DFT results

- anatase (TiO<sub>2</sub>): r²SCAN+D4 formation energy from the elements -3.38 eV/atom [measured: formation enthalpy -941.4 kJ/mol, or -3.252 eV/atom (anatase, 298 K)]
- AuIn2 (Fm-3m): optB88-vdW formation energy from the elements -0.23 eV/atom [measured: formation enthalpy -18 kcal/mol (298.15 K)]
- triclinic TlSbS<sub>2</sub>: r²SCAN+D3 formation energy from the elements -0.42 eV/atom
- GaTi<sub>2</sub> (P6<sub>3</sub>/mmc, No. 194): HSEsol formation energy from the elements -0.48 eV/atom [measured: formation enthalpy -117 kJ/mol (powder, 298 K, direct synthesis calorimetry)]
- NiAs-type PbPt: DFT-r2SCAN formation energy from the elements -0.30 eV/atom [measured: formation enthalpy -69.39 kJ/mol (high-temperature direct synthesis calorimetry)]
- cubic CoSe<sub>2</sub> (Pa-3, No. 205): revPBE+D3 formation energy from the elements -0.39 eV/atom [measured: formation enthalpy -105.5 kJ/mol (298.15 K, selected mean of calorimetric and electrochemical cell values)]
- 2H-SnS2 (P-3m1): SCAN formation energy from the elements -0.45 eV/atom [measured: formation enthalpy -153.55 kJ/mol (298 K)]
- Cu<sub>2</sub>PbO<sub>2</sub> (C2/c, No. 15): DFT-PBEsol formation energy from the elements -0.69 eV/atom
- tetragonal Mo<sub>5</sub>Si<sub>3</sub> (I4/mcm, No. 140): rVV10 formation energy from the elements -0.31 eV/atom [measured: formation enthalpy -285 kJ/mol, or -0.369 eV/atom (298 K)]
- TiBe12 (I4/mmm): DFT-PBEsol formation energy from the elements -0.14 eV/atom
- SnF<sub>4</sub> (I4/mmm, No. 139): PET-OMat (a learned potential that was trained on PBE), at its own relaxed structure and not DFT's formation energy from the elements -2.34 eV/atom [measured: formation enthalpy -2.428 eV/atom]
- SbF<sub>3</sub> (Ama2, No. 40): r²SCANh formation energy from the elements -2.50 eV/atom [measured: formation enthalpy -210.6 kcal/mol]
- D022 Al<sub>3</sub>Nb: DFT-r2SCAN formation energy from the elements -0.48 eV/atom
- D022 Al<sub>3</sub>V: BEEF-vdW, with its ensemble's spread formation energy from the elements -0.30 eV/atom [measured: formation enthalpy -111 kJ/mol, or -0.288 eV per atom (at 298 K, by calorimetry)]
- KB6 (Pm-3m): BEEF-vdW formation energy from the elements -0.04 eV/atom
- WCl6 (R-3): optB86b-vdW formation energy from the elements -1.08 eV/atom [measured: formation enthalpy -593.7 kJ/mol (298.15 K)]
- RhLaO<sub>3</sub> (Pnma, No. 62): RPBE formation energy from the elements -1.95 eV/atom
- TaTl<sub>3</sub>S<sub>4</sub> (I-43m, No. 217): DFT-PBEsol formation energy from the elements -0.63 eV/atom
- L12 Rh<sub>3</sub>Ti: optB88-vdW formation energy from the elements -0.65 eV/atom
- kamiokite (Mo<sub>3</sub>Fe<sub>2</sub>O<sub>8</sub>): RPBE formation energy from the elements -1.49 eV/atom
- CoLuC<sub>2</sub> (Amm2, No. 38): DFT-HSE06 formation energy from the elements -0.19 eV/atom
- RbH<sub>3</sub>Se<sub>2</sub>O<sub>6</sub> (P2<sub>1</sub>2<sub>1</sub>2<sub>1</sub>, No. 19): r²SCAN+D3 formation energy from the elements -1.12 eV/atom
- o-Ni<sub>4</sub>B<sub>3</sub>: vdW-DF2 formation energy from the elements -0.09 eV/atom [measured: formation enthalpy -179.1 kJ/mol, or -0.2652 eV/atom (orthorhombic, 298 K)]
- ScCo2 (Fd-3m): r²SCAN+D3 formation energy from the elements -0.29 eV/atom [measured: formation enthalpy -97.49 kJ/mol (powder, direct synthesis calorimetry)]
- Sn<sub>3</sub>MgCs<sub>2</sub>Se<sub>8</sub> (P2<sub>1</sub>2<sub>1</sub>2<sub>1</sub>, No. 19): r²SCAN+D4 formation energy from the elements -0.88 eV/atom
- inverse spinel Fe<sub>2</sub>CuO<sub>4</sub> (Imma, No. 74): DFT-PBE formation energy from the elements -1.05 eV/atom [measured: Fe2CuO4 (tetragonal, I41/amd): formation enthalpy -969 kJ/mol (298 K)]
- hausmannite (Mn<sub>3</sub>O<sub>4</sub>): rev-vdW-DF2 formation energy from the elements -1.75 eV/atom [measured: formation enthalpy -1386 kJ/mol (298 K)]
- SnCsI<sub>3</sub> (Pnma, No. 62): DFT-HSE06 (remark: it relaxed far from the starting structure) formation energy from the elements -1.03 eV/atom
- LuSi (Cmcm, No. 63): vdW-DF3-opt2 formation energy from the elements -0.81 eV/atom
- Na<sub>3</sub>Li(SO<sub>4</sub>)<sub>2</sub>·6H<sub>2</sub>O (R3c, No. 161): DFT-HSE06 formation energy from the elements -1.43 eV/atom
- GaSm<sub>4</sub>SbS<sub>9</sub> (Aea2, No. 41): revPBE formation energy from the elements -1.49 eV/atom
- L12-ordered Pt<sub>3</sub>Co: DFT-r2SCAN formation energy from the elements -0.13 eV/atom